Computed values

Crystal & Space group & Case & experiment & Theory & Remark & Result \\
\hline
CoCrF$_{6}$ & R$\bar{3}$ & - & - & hybrid DFT (HSE06) & - & highest spin magnetic moment among all atomic sites 3.312 Bohr magnetons \\
Fe$_{4}$Ge & I4/m & ferromagnetic alignment & - & BEEF-vdW & - & magnetic moment per atom 1.69 μB/atom \\
NdCuSi & P4/nmm & - & - & BEEF-vdW & doubtful: the cell isn't fully relaxed & N(E) within ~0.2 eV of E$_{F}$ 2.058 states/eV per atom; spin polarization near E$_{F}$ 80.87 %; highest spin magnetic moment among all atomic sites 3.229 Bohr magnetons \\
C22H17N & C2 & at 2 GPa & C22H17N (C2) at ambient pressure: volume = 9.67 Å³/atom (133 K, diffraction) & PET-OMAD-S+D3(BJ) (machine-learned potential) & - & volume 8.1 A^3/atom \\
Pb$_{2}$Si$_{5}$C & P3m1 & lattice fixed to that of Sn$_{2}$Si$_{5}$C & - & DFT (r2SCAN) & - & calculated VBM–CBM gap 0.00 eV \\
nickel tantalate & P$\bar{4}$2$_{1}$m & - & - & DFT-PBEsol & - & calculated VBM–CBM gap 1.12 eV \\
La$_{3}$Cu$_{2}$Sn$_{4}$ & C2/m & (100) biaxial strain, ε = +1% & - & DFT (r2SCAN) & - & N(E) within ~0.2 eV of E$_{F}$ 0.423 states/eV per atom; energy relative to the unstrained structure 2.537 meV per atom; average in-plane normal stress (+ tensile, − compressive) 1.483 GPa \\
BaCaTi2O6 & Pmm2 & -1.2% biaxial strain in the (100) plane & - & hybrid DFT (HSE06) & - & lattice constant a 3.910 Å; lattice parameter b 5.504 Å; c-axis lattice parameter 5.564 Å; density 5.119 g/cm3; average nearest-neighbor distance ⟨d$_{NN}$⟩ 2.021 Å; minimum first-shell distance around Ca 2.436 Å \\
TiCu3Al2 & P63/mmc & - & - & DFT-PBEsol & - & N(E) within ~0.4 eV of E$_{F}$ 0.465 states/eV per atom; arithmetic mean of the Voigt and Reuss shear moduli 64.89 GPa; aggregate Young's modulus Y (VRH) 168.4 GPa; elastic stiffness constant C$_{11}$ 244.4 GPa; elastic stiffness constant C$_{12}$ 118.4 GPa; elastic stiffness constant C$_{13}$ 73.52 GPa \\
tetragonal hafnium oxide & - & under uniaxial strain of -1.6% in the [110] direction & - & PET-OMat-S (machine-learned potential) & - & energy relative to the unstrained structure 3.848 meV per atom; axial stress under uniaxial loading (tensile positive) -6.845 GPa \\
infinite-layer YNiO$_{2}$ & - & - & - & DFT-PBEsol & doubtful & magnetic moment per atom 0.04 μB/atom \\
gallium oxide & Pnma & under uniaxial strain of +2.25% in the [100] direction & unstrained Ga2O3 (C2/m): volume = 10.44 Å³/atom (273 K, diffraction) & PET-OMat-S+D3(BJ) (machine-learned potential) & - & volume 12.0 A^3/atom \\
CaAg$_{4}$P$_{2}$ & Cmmm & - & - & DFT (LDA) & - & N(E) within ~0.2 eV of E$_{F}$ 0.265 states/eV per atom \\
ordered GaSe$_{0.75}$S$_{0.25}$ & P1 & ordered Cm structure with 39% unlike-atom pairs & - & rVV10 & - & volume 24.8 A^3/atom \\
Ti$_{4}$Co$_{3}$IrSb$_{4}$ & P$\bar{4}$3m & - & - & GW (G0W0 from HSE06) & - & threshold energy for strong absorption (10 per micrometer) 2.563 eV; optical reflectance for 589 nm light 42.66 %; 589 nm refractive index 4.767; Im(ñ) at 589 nm 0.018; 193 nm refractive index 2.114; Im(ñ) at 193 nm 2.341 \\
Cs$_{2}$RbNbOF$_{5}$ & I4mm & - & - & DFT (r2SCAN) & - & ΔH$_{f}$ -3.04 eV per atom \\